DFT results

10H-SiC [No. 156] | GFN1-xTB (tight binding) | average volume per atom 11 Å³ per atom; vs lab value: volume 10.34 Å³/atom (diffraction)
LaPdSi [P-6m2], -1.2% uniaxial strain along [1-100] | r2SCAN-L | average volume per atom 22 Å³ per atom